With SCAN, we obtain for rhombohedral SnP$_2$S$_6$ [R3, no. 146] a calculated band gap E$_g$ of 1.55 eV. When it is measured, the band gap is 2.3 eV (layered rhombohedral R3, single crystal, UV-Vis-NIR transmission).

With r2SCAN+D3, we obtain for monoclinic Pr$_2$Te$_4$O$_{11}$ [C2/c, no. 15] (remark: 4f levels left out) a calculated band gap E$_g$ of 3.81 eV.

Calculations on K2AgIn3Se6 [C2/c] (on the r2SCAN+rVV10 structure) with DD-r2SCANH with spin-orbit coupling yield a calculated smallest direct gap of 2.57 eV.

Calculations on C54 titanium disilicide with LAK yield a mean atomic volume of 14.1 Å^3/atom. Measurements on it find a volume of 14.14 Å³/atom (diffraction).

Calculations on bixbyite-type thallic oxide with HSE06+D3 yield a mean atomic volume of 14.3 Å^3/atom. As measured, it has a volume of 14.62 Å³/atom (diffraction).

Calculations on Ba2YInSe5 [Cmc21] with r2SCAN0 yield a ΔH$_f$ of -2.05 eV/atom.

Calculations on NaCl-type cesium fluoride with r2SCANh yield a ΔH$_f$ of -2.87 eV/atom. In experiments on it, the formation enthalpy is -553.5 kJ/mol (cubic, 298 K).

Calculations on calcite-type magnesium carbonate (lattice parameters and atomic positions from r2SCAN+rVV10) with r2SCAN yield an ε$_∞$ of 2.67.

Calculations on GdAlO3 perovskite [Pnma] with r2SCAN+D4 (remark: in its own antiferromagnetic order) yield a magnetic moment per atom of 0.00 μ_B/atom.

With evGW0, we obtain for orthorhombic Ba$_5$In$_4$Te$_4$S$_7$ [Imm2, no. 44] (lattice parameters and atomic positions from r2SCAN+rVV10) a calculated smallest direct gap of 2.71 eV. Measurements on it find a band gap of 2.13 eV (optical absorption edge).

With PBE, we obtain for full-Heusler Ni$_2$TiIn a mean atomic volume of 14.4 Å^3/atom.

Calculations on tetragonal thorium oxytelluride (ThOTe) [P4/nmm, no. 129] with r2SCAN0 (remark: it relaxed far from the starting structure) yield a mean atomic volume of 24.2 Å^3/atom. Experiment gives it a volume of 21.47 Å³/atom (diffraction).

Calculations on spinel manganese thiochromite with PBE yield a magnetic moment per atom of 0.14 μ_B/atom. As measured, it has a saturation moment per atom of 0.186 μB (spinel, low temperature, canted Mn sublattice).

Calculations on corundum-type Mg$_4$Ta$_2$O$_9$ [P$\bar{3}$c1, no. 165] (single point on the r2SCAN geometry) with G₀W₀@r2SCAN, plus r2SCAN's shift by spin-orbit coupling yield a calculated smallest direct gap of 6.88 eV.

With revPBE+D3, we obtain for Ag2CrO4 [Pnma] (remark: D3 may have made this false) a mean atomic volume of 13.9 Å^3/atom. In the lab, Ag2CrO4 (Pnma) shows a volume of 13.99 Å³/atom (diffraction).

Calculations on orthorhombic LiEuPSe$_4$ [Ama2, no. 40] with optB86b-vdW yield a mean atomic volume of 24.8 Å^3/atom.

With r2SCAN+D3, we obtain for trigonal Mn$_2$ZnAs$_2$ [P$\bar{3}$m1, no. 164] (remark: D3 may have made this false) a ΔH$_f$ of -0.33 eV/atom.

With MS2, we obtain for orthorhombic Na$_3$VB$_6$O$_{13}$ [P2$_1$2$_1$2$_1$, no. 19] a ΔH$_f$ of -2.42 eV/atom.

Calculations on double perovskite Ca$_2$AlTaO$_6$ with LDA yield a calculated band gap E$_g$ of 4.34 eV.

Calculations on LiBO2 [P21/c] with LDA yield a lattice parameter a of 5.832 Å, a unit-cell edge length b of 4.324 Å, a cell length c of 6.135 Å and a ∠(a, c) of 117.64 degrees. Experiment gives it a = 5.853, b = 4.346 Å (monoclinic, infinite BO2 chains, single crystal, P2_1/c setting, single-crystal XRD, on the paper's own axes).

Calculations on C14 ScFe$_2$ [P6$_3$/mmc, no. 194] with rev-vdW-DF2 yield a spin magnetic moment μ$_S$ on the scandium atom of 0.32 μ_B and a spin magnetic moment μ$_S$ on the iron atom of 1.57 μ_B.

With HSE06, we obtain for orthorhombic copper(II) sulfate (CuSO$_4$) [Pnma, no. 62] (structure relaxed with r2SCAN+D3) (remark: on the structure from r²SCAN+D3, of the electrons alone, at long wavelengths) an optical index n of 1.74 and a linear birefringence of 0.0207. In experiments on it, the refractive index is 1.733 (at 589 nm, 298 K).

With r2SCAN+D3, we obtain for 211 MAX phase Ta$_2$AlC (remark: without LO-TO splitting) a highest-frequency Γ mode without LO–TO splitting of 675 1/cm.

With vdW-DF2, we obtain for orthorhombic dicalcium ferrite (Ca$_2$Fe$_2$O$_5$) [Pnma, no. 62] a ΔH$_f$ of -2.44 eV/atom. Measurements on it find a formation enthalpy of -2130.1 kJ/mol (298 K).